When NiFe (space group C2/m, no. 12) (under biaxial strain of -1.5% in the (100) plane) is calculated with PBEsol, the computed band gap is 0.00 eV.
We ran PBE+D3(BJ) on NbMoS3Se (space group P3m1, no. 156) (-0.5% uniaxial deformation along [1-100]) and found that its computed band gap is 0.00 eV.
When sulvanite-type copper tantalum sulfide is calculated with GW (G0W0 from PBEsol), the computed band gap is 2.75 eV. In the lab, Cu3TaS4 (P-43m) shows a band gap of 2.75 eV (powder, optical measurement).
When PdNiSi2 (space group Pmn21) (+5.4% shear strain between [001] and [100]) is calculated with r2SCAN, the computed band gap is 0.00 eV.